kosmochlor (NaCrSi2O6): calculated and measured properties

Density. Calculations give 3.63 g/cm³ with r2SCAN+rVV10, 3.58 g/cm³ with HSE06, 3.48 g/cm³ with PBE, 3.59 g/cm³ with r2SCAN and 3.59 g/cm³ with r2SCAN+U. Experiment gives 3.605 g/cm³ (ureyite, X-ray density) and 3.6 g/cm³ (ureyite).

Curie-Weiss temperature. Calculations give 13 K with r2SCAN+U. In the lab it is -0.25 K (from the magnetic susceptibility, on a polycrystal).